Simulation summary

HSE06 predicts that triclinic Bi2FeGaO6 (space group P1, #1) has a calculated lowest direct bandgap of 3.23 eV.
HSE06 predicts that MgAl(HPO4)(PO4)·2H2O (space group P21) has a calculated lowest direct bandgap of 7.28 eV.
HSE06 gives monoclinic Li3PaSe4 (space group P2/c, #13) a calculated lowest direct bandgap of 2.30 eV.
HSE06 predicts that rhombohedral NdAg3Te3 (space group R-3, #148) (remark: 4f levels left out) has a calculated lowest direct bandgap of 1.80 eV and a calculated band gap including spin-orbit coupling of 1.40 eV.
HSE06 gives tetragonal Cd4Te3Se (space group I-42m, #121) a calculated lowest direct bandgap of 1.50 eV.
HSE06 predicts that Ruddlesden–Popper Ba3Sn2O7 has a calculated lowest direct bandgap of 3.95 eV, a calculated band gap including spin-orbit coupling of 3.61 eV, a mass density of 6.86 g/cm³ and a decomposition energy (negative if stable) of -1 meV/atom.
HSE06 gives chalcopyrite BeSiAs2 (space group I-42d) a calculated lowest direct bandgap of 1.66 eV and a calculated band gap including spin-orbit coupling of 1.56 eV.
HSE06 gives orthorhombic Ge2SeS (space group Pmc21, #26) a calculated lowest direct bandgap of 1.62 eV. As measured, Ge2SeS (alloy, Pnma) has a smallest direct gap of 1.38 eV (polarised absorption and photoreflectance).
PBE0 gives Ag8Pt(BC4N4)7(CN)4 (space group Cm) a calculated lowest direct bandgap of 1.87 eV, a mass density of 2.10 g/cm³ and a decomposition energy (negative if stable) of 588 meV/atom.
HSE06 gives BaSr4O5 (space group C2/m) a calculated lowest direct bandgap of 4.44 eV and a calculated band gap including spin-orbit coupling of 4.36 eV.
HSE06 gives monoclinic Ba2Zr3S8 (space group C2/m, #12) a calculated lowest direct bandgap of 2.55 eV and a calculated band gap including spin-orbit coupling of 2.39 eV.
HSE06 predicts that monoclinic Sr2VCl6 (space group P21/c, #14) has a calculated lowest direct bandgap of 4.45 eV and a calculated band gap including spin-orbit coupling of 4.41 eV.
HSE06 predicts that orthorhombic Ba2Si5N8 (space group Pmn21, #31) has a calculated lowest direct bandgap of 4.13 eV and a calculated band gap including spin-orbit coupling of 4.13 eV. In experiments on it, the optical gap is 4.43 eV (at an unstated temperature, by diffuse reflection, on a powder) and the optical gap is 3.98 eV (approximate).
HSE06 gives hexagonal cadmium selenide (space group P63mc, #186) a calculated lowest direct bandgap of 1.53 eV. As measured, CdSe (hexagonal, P63mc) has a band gap of 1.7 eV.
HSE06 gives orthorhombic CuCd2InS4 (space group Pmn21, #31) a calculated lowest direct bandgap of 1.53 eV and a calculated band gap including spin-orbit coupling of 1.52 eV.
HSE06 predicts that chalcopyrite BeSnP2 has a calculated lowest direct bandgap of 1.77 eV.
HSE06 gives tetragonal AgZnInTe3 (space group I-42d, #122) a calculated lowest direct bandgap of 1.27 eV.
HSE06 predicts that cubic HgCd3S4 (space group P-43m, #215) has a calculated lowest direct bandgap of 1.66 eV.
HSE06 gives orthorhombic CaLu2O4 (space group Pnma, #62) a calculated lowest direct bandgap of 5.38 eV, a mass density of 8.11 g/cm³ and a decomposition energy (negative if stable) of 45 meV/atom. As measured, it has a density of 8.09 g/cm³ (CaFe2O4 type, single crystal, X-ray diffraction).
HSE06 predicts that triclinic CaMn4O8 (space group P-1, #2) has a calculated lowest direct bandgap of 2.45 eV.
HSE06 predicts that orthorhombic Ca2PtN2 (space group Immm, #71) has a calculated lowest direct bandgap of 1.54 eV.
r2SCANh gives K3In2Te4 (space group P1) a calculated lowest direct bandgap of 2.11 eV, a calculated band gap including spin-orbit coupling of 1.91 eV, a mass density of 3.81 g/cm³ and a decomposition energy (negative if stable) of 46 meV/atom.
HSE06 predicts that monoclinic magnesium chromate (space group C2/m, #12) has a calculated lowest direct bandgap of 3.94 eV, a mass density of 3.13 g/cm³ and a decomposition energy (negative if stable) of 18 meV/atom.
HSE06 predicts that triclinic Ba2Zr3WF20 (space group P1, #1) has a calculated lowest direct bandgap of 3.53 eV.
HSE06 gives trigonal CaBe2P2 (space group P-3m1, #164) a calculated lowest direct bandgap of 2.18 eV.
r2SCAN+rVV10 predicts that orthorhombic antimony nitride (space group Pnma, #62) (nonmagnetic calculation) has a calculated lowest direct bandgap of 1.24 eV.
HSE06 predicts that orthorhombic RbBiCdTe3 (space group Cmcm, #63) has a calculated lowest direct bandgap of 1.48 eV.
HSE06 predicts that monoclinic BaBiBS4 (space group C2/m, #12) has a calculated lowest direct bandgap of 2.82 eV. As measured, it has a band gap of 2.34 eV (experimental value quoted from Geng et al.).
HSE06 gives orthorhombic KSi3As3 (space group Pbam, #55) a calculated lowest direct bandgap of 2.07 eV and a calculated band gap including spin-orbit coupling of 2.02 eV.
HSE06 gives MgZn2Se3 (space group Cc) a calculated lowest direct bandgap of 2.79 eV.
HSE06 gives trigonal SrGe4O9 (space group P321, #150) a calculated lowest direct bandgap of 5.22 eV, a calculated band gap including spin-orbit coupling of 5.22 eV, a mass density of 4.84 g/cm³ and a decomposition energy (negative if stable) of -18 meV/atom.
HSE06+D3 gives trigonal Nd2TeS2 (space group P-3m1, #164) (remark: 4f levels left out) a calculated lowest direct bandgap of 2.68 eV and a calculated band gap including spin-orbit coupling of 2.24 eV.